Computed values

Mg4CuO5 (space group R-3m) by DFT (LDA) -> magnetization M 0.1 μB/atom
cubic Ti3Sb by WC -> calculated band gap 0.0 eV; vs experiment: band gap 0 eV (a metal, no gap)
PdCo4Fe5 (space group P4/mmm), +0.5% biaxial strain parallel to (001) by DFT-PBEsol -> strain perpendicular to the (001) plane -0.644 %
Cd10SSe9 (space group Cm), +4.5% shear strain between [010] and [100] by Stillinger-Weber (force field) -> strain energy per atom 5.893 meV per atom, τ 1.514 GPa